DFT results

Calculations on a neutral Ag-on-Sn antisite defect (Ag_Sn) in AgLi5AlSn (space group R3m) (simulation box of 32 atoms) with PBEsol yield an electronic density of states near the Fermi level (within about 0.4 eV) of 0.343 states/eV per atom.
With WC, we obtain for a neutral Sb vacancy in CaZn2AsSb (space group P3m1) (30-atom cell) an electronic density of states near the Fermi level (within about 0.4 eV) of 0.122 states/eV per atom.
With r2SCAN+D3(BJ), we obtain for a neutral O vacancy defect (Vac_O) (site 2 of 2) in Sr2ZrTiO6 (space group I4/m) (simulation box of 40 atoms) (remark: doubtful: the moment doesn't fit the electron count, so bands are partly filled on this k-mesh) a total spin moment m_s of the cell of 1.73 Bohr magnetons and a maximum spin magnetic moment on a single atom of 0.146 Bohr magnetons.
Calculations on RuPdSi4 (space group R-3m) with PBE yield an enthalpy of formation of -0.27 eV atom⁻¹.
With PBE, we obtain for a (110)-oriented InSb-I surface (thickness t = 4.6 Å) a calculated VBM–CBM gap of 1.06 eV. As measured, bulk InSb (cubic, F-43m) has a band gap of 0.18 eV (300 K).
With PET-OMat-S (machine-learned potential), we obtain for the (11-20) surface of CdHgSe2 (space group P3m1) (8.7 Å film) an E_surf of 0.16 J/m^2.
Calculations on a neutral S vacancy in spinel CdAl2S4 (space group Fd-3m) (28-atom cell) with rev-vdW-DF2 yield a calculated widest gap in the density of states around E_F of 1.418 eV and a calculated occupied-unoccupied gap of 1.418 eV. When undoped CdAl2S4 (tetragonal, I-4) is measured, the band gap is 4.2 eV (approximate).
With PBE, we obtain for a (11-20)-oriented LiNbO3-type LiTaO3 surface (thickness t = 10.3 Å) an EA of 3.40 eV.
With PBEsol, we obtain for a (110)-oriented GaAlN2 surface (space group P4/mmm) (thickness t = 8.3 Å) an EA of 3.44 eV.
Calculations on Hf3Zr2N5 (space group R-3m) with PBEsol yield an enthalpy of formation of -1.91 eV atom⁻¹.
With PBE, we obtain for a (010)-oriented FeCo surface (space group Cmmm) (thickness t = 12.1 Å) a magnetic moment per atom of 2.22 μB per atom.
With PBE, we obtain for Ag replacing Mg (Ag_Mg) (site 7 of 7) in Mg14ZnGa (space group Amm2) (site fraction 1/28) (remark: doubtful) an energy of substitution of -0.48 eV.
Calculations on a (010)-oriented Ge2N2O surface (space group Cmc21) (thickness t = 5.8 Å) with LDA yield a valence band maximum below the vacuum level of 6.56 eV.
With MACE-MPA-0 (machine-learned potential), we obtain for ZrGeO4 (space group Cmmm) (remark: without LO-TO splitting) a highest Γ-point phonon frequency of 742 1/cm. Experimentally, ZrGeO4 (I41/a) has a highest zone-centre phonon of 802 cm⁻¹ (powder, Raman spectroscopy).
Calculations on substitutional Mn (Mn_Co) in fcc Co (site fraction 1/27) with PBEsol yield an electronic density of states near the Fermi level (within about 0.4 eV) of 1.169 states/eV per atom, a spin polarisation in the vicinity of the Fermi level of -52.36 %, a total spin moment m_s of the cell of 45.48 Bohr magnetons and a maximum spin magnetic moment on a single atom of 2.699 Bohr magnetons.
Calculations on the (11-20) surface of AlBN2 (space group P3m1) (10.0 Å film) with PET-OMAD-S+D3(BJ) (machine-learned potential) yield an E_surf of 1.38 J/m^2.